Computed values

ordered Hf0.5Ti0.5GeO4 in Pm, S_O (site 1 of 8), doped with 12.5% sulfur | r2SCAN+rVV10 | computed largest spacing between adjacent energy levels near the Fermi level: 1.106 eV | computed E_LUMO − E_HOMO: 1.106 eV
ordered In0.875Ga0.125As in Cmm2 | HSE06 | computed largest spacing between adjacent energy levels near the Fermi level: 0.442 eV | computed E_LUMO − E_HOMO: 0.442 eV
ScAl2N3 in I-4m2, Si_Al, 1 out of 10 | mBJ | computed largest spacing between adjacent energy levels near the Fermi level: 3.438 eV | computed E_LUMO − E_HOMO: 0.000 eV
chalcopyrite copper gallium telluride in I-42d | PBEsol+D3 | computed largest spacing between adjacent energy levels near the Fermi level: 0.406 eV | computed E_LUMO − E_HOMO: 0.406 eV [lab value: band gap = 1.24 eV (chalcopyrite, direct)]
ordered Ga0.25Al0.75Sb in Amm2, neutral Vac_Sb (next to 2 Al and 2 Ga), 32-atom supercell | HSE06 | computed largest spacing between adjacent energy levels near the Fermi level: 0.425 eV | computed E_LUMO − E_HOMO: 0.000 eV
Ruddlesden-Popper SrGd2Al2O7, neutral Vac_Gd, 48-atom supercell | r2SCAN | computed largest spacing between adjacent energy levels near the Fermi level: 3.376 eV | computed E_LUMO − E_HOMO: 0.000 eV
Pb3SnSSe3 in Pmm2, neutral S_i, 32-atom supercell | MS2 | computed largest spacing between adjacent energy levels near the Fermi level: 0.351 eV | computed E_LUMO − E_HOMO: 0.351 eV
Cd2ZnSeTe2 in P3m1, I_Te (site 3 of 4), 1 out of 16 | HSE06 | computed largest spacing between adjacent energy levels near the Fermi level: 1.242 eV | computed E_LUMO − E_HOMO: 0.000 eV
SrP in P-62m, Si_P (site 1 of 2), 1 out of 18 | vdW-DF (remark: doubtful: the moment doesn't fit the electron count, so bands are partly filled on this k-mesh) | computed largest spacing between adjacent energy levels near the Fermi level: 0.266 eV | computed E_LUMO − E_HOMO: 0.000 eV
reidite (ZrSiO4) in I41/a | AM05 | computed largest spacing between adjacent energy levels near the Fermi level: 4.131 eV | computed E_LUMO − E_HOMO: 4.131 eV [lab value: ZrSiO4 (amorphous): band gap = 6.0 eV]
ordered Cd0.5Zn0.5S0.5Se0.5 in P-4m2, Hg_Zn (next to 4 S), 1 out of 8 | HSE06 | computed largest spacing between adjacent energy levels near the Fermi level: 1.904 eV | computed E_LUMO − E_HOMO: 1.904 eV [lab value: Cd0.5Zn0.5S0.5Se0.5 (wurtzite, P63mc): band gap = 2.43 eV (film, 300 K, optical transmission)]
B5N4P in I-4, C_N, 1 out of 16 | PBEsol | computed largest spacing between adjacent energy levels near the Fermi level: 2.555 eV | computed E_LUMO − E_HOMO: 0.000 eV
Cs2Sn2O3 in R-3m, neutral Vac_Sn, 28-atom supercell | r2SCAN+rVV10 | computed largest spacing between adjacent energy levels near the Fermi level: 1.787 eV | computed E_LUMO − E_HOMO: 0.000 eV
Hf2TiS6, nanosheet | HSE06 | computed largest spacing between adjacent energy levels near the Fermi level: 1.634 eV | computed E_LUMO − E_HOMO: 1.634 eV
dimagnesium carbide in Fm-3m, Se_Mg, doped with 3.85% selenium | AM05 (remark: doubtful: the cell's symmetry or starting geometry may have kept it from a lower structure) | computed largest spacing between adjacent energy levels near the Fermi level: 0.699 eV | computed E_LUMO − E_HOMO: 0.699 eV
RbKAuBi in Ama2, Sn substituting for Bi, 1 in 8 | HSE06 (remark: doubtful) | computed largest spacing between adjacent energy levels near the Fermi level: 0.630 eV
SbTe in P-3m1, Fe_Sb (site 2 of 3), 1 out of 24 | SCAN0 (remark: doubtful) | computed largest spacing between adjacent energy levels near the Fermi level: 0.417 eV | computed E_LUMO − E_HOMO: 0.417 eV | total magnetic moment per cell: 5 μ_B
ordered Cd0.625Zn0.375S in P3m1, Ga_Cd (site 2 of 5), 1 out of 15 | MS-PBEl | computed largest spacing between adjacent energy levels near the Fermi level: 1.373 eV | computed E_LUMO − E_HOMO: 0.000 eV
BaTi2AlO6 in Cm, neutral Vac_Ti (5-fold site), 30-atom supercell | HSE06 | computed largest spacing between adjacent energy levels near the Fermi level: 1.977 eV | computed E_LUMO − E_HOMO: 1.102 eV | total magnetic moment per cell: 1 μ_B | max. atomic spin moment m_s: 0.435 μ_B
Al6C3N2 in R-3m, Ir_Al (next to 1 N), 1 out of 24 | LDA (remark: doubtful) | computed largest spacing between adjacent energy levels near the Fermi level: 1.517 eV
Y3In3Ga2N8 in Pm, neutral In_Y (site 3 of 3), 32-atom supercell | DD-r2SCANH | computed largest spacing between adjacent energy levels near the Fermi level: 1.900 eV | computed E_LUMO − E_HOMO: 1.900 eV
In3Al2P5 in C2 | TASK | computed largest spacing between adjacent energy levels near the Fermi level: 2.626 eV | computed E_LUMO − E_HOMO: 2.626 eV [lab value: In3Al2P5 (alloy, P63mc): band gap = 2.23 eV (nanostructure, 300 K, photoluminescence)]
half-Heusler NbIrGe, neutral Li_i, 24-atom supercell | HSE06 | computed largest spacing between adjacent energy levels near the Fermi level: 1.251 eV | computed E_LUMO − E_HOMO: 0.000 eV
MgZn6S3Te4 in Cm, I_Te (site 3 of 4), 1 out of 12 | r2SCAN+D3(BJ) | computed largest spacing between adjacent energy levels near the Fermi level: 1.546 eV | computed E_LUMO − E_HOMO: 0.000 eV
wolframite-type magnesium molybdate in P2/c, Pd_Mo, 1 out of 4 | HSE06 | computed largest spacing between adjacent energy levels near the Fermi level: 2.233 eV | computed E_LUMO − E_HOMO: 2.233 eV | total magnetic moment per cell: 2 μ_B | max. atomic spin moment m_s: 0.796 μ_B [lab value: MgMoO4 (C2/m): optical gap = 4.97 eV (the energy at which the edge's Urbach tails converge, from 100 to 500 K, by optical absorption, on a single crystal)]
Na2PtSe2 in Cmc21, Li_Na (8-fold site), 1 out of 12 | evGW0@r2SCAN | computed largest spacing between adjacent energy levels near the Fermi level: 2.150 eV | computed E_LUMO − E_HOMO: 2.150 eV
yttrium disulfide in C2/m | OFR2 | computed largest spacing between adjacent energy levels near the Fermi level: 2.011 eV | computed E_LUMO − E_HOMO: 2.011 eV
ordered Cs1.5K0.5AuP in Pm, neutral F_i, 32-atom supercell | r2SCAN0 (remark: doubtful) | computed largest spacing between adjacent energy levels near the Fermi level: 1.076 eV | computed E_LUMO − E_HOMO: 1.076 eV
ordered In0.25Al0.75As in P-4m2, Ge_As (site 1 of 5), doped with 12.5% germanium | r2SCAN+D3(BJ) (remark: doubtful) | computed largest spacing between adjacent energy levels near the Fermi level: 0.216 eV
cordierite (Mg2Al4Si5O18) | HSE06 | computed largest spacing between adjacent energy levels near the Fermi level: 6.722 eV | computed E_LUMO − E_HOMO: 6.722 eV
In4Al3Sb7 in Cm | HSE06 | computed largest spacing between adjacent energy levels near the Fermi level: 1.081 eV | computed E_LUMO − E_HOMO: 1.081 eV
Mg2HgZn5S8 in P3m1, neutral Zn vacancy (site 3 of 5), 64-atom cell | PBEsol (remark: doubtful: the moment doesn't fit the electron count, so bands are partly filled on this k-mesh) | computed largest spacing between adjacent energy levels near the Fermi level: 1.028 eV | computed E_LUMO − E_HOMO: 0.000 eV